First-principles data

| Crystal | Space group | Case | measured | Method | Result |
|---|---|---|---|---|---|
| ordered Sr$_{0.5}$Ca$_{0.5}$CoN | Pmmm | temperature: 300 | - | Boltzmann equation in PET-OMat, on a structure that the potential relaxed and DFT didn't | MLIP-BTE average phonon linewidth normalized by frequency at 300 K 0.97 %; coherence fraction κ$_C$/κ$_L$ at 300 K (MLIP, BTE) 0.60 %; fractional four-phonon scattering rate Γ$_4$/Γ$_{tot}$ of heat-carrying phonons at 300 K from the Boltzmann transport equation (BTE) using an ML interatomic potential 12.0 %; cutoff MFP giving half of the total lattice thermal conductivity at 300 K by the BTE with a machine-learned force field 38.7 nm |
| Ag1 Mg2 S4 Sc1 | I4/mmm | - | - | r2SCAN+rVV10 | net magnetic moment μ 0.00 Bohr magnetons per atom |
| ordered K$_{1.5}$Na$_{1.5}$Bi | P$\bar{4}$m2 | - | - | r2SCAN+rVV10, quasi-harmonic to first order | average linear CTE at 300 K (r2SCAN) 38.5 ppm/K; r2SCAN Grüneisen parameter γ at 300 K 1.59; thermal pressure coefficient αK_T at 300 K calculated with r²SCAN 2.00 MPa/K |
| C2 Sc1 W1 | R$\bar{3}$m | - | - | r2SCAN | inverse absorption coefficient α⁻¹ at 30.4 nm from time-dependent density functional theory 10.3 nm; inverse absorption coefficient α⁻¹ at 58.4 nm from time-dependent density functional theory 6.4 nm; R(30.4 nm) from TDDFT 2.65 %; R(58.4 nm) from TDDFT 29.7 % |
| Rb2Sn2Te3 | I213 | (321) surface | - | r2SCAN | surface energy per unit area 0.17 J/m2 |
| Ir1 La1 Ru3 Sn6 Te6 | R$\bar{3}$ | - | - | r2SCAN | theoretical minimum direct band gap 0.61 eV |
| Cu2 Nb4 O21 Ti5 | C2 | - | - | HSE06 | E$_{form}$ -2.68 eV per atom |
| AlB2-type hafnium diboride | P6/mmm | - | volume = 9.90 Å³/atom (diffraction) | r2SCAN | cell volume per atom 9.9 Å3/atom |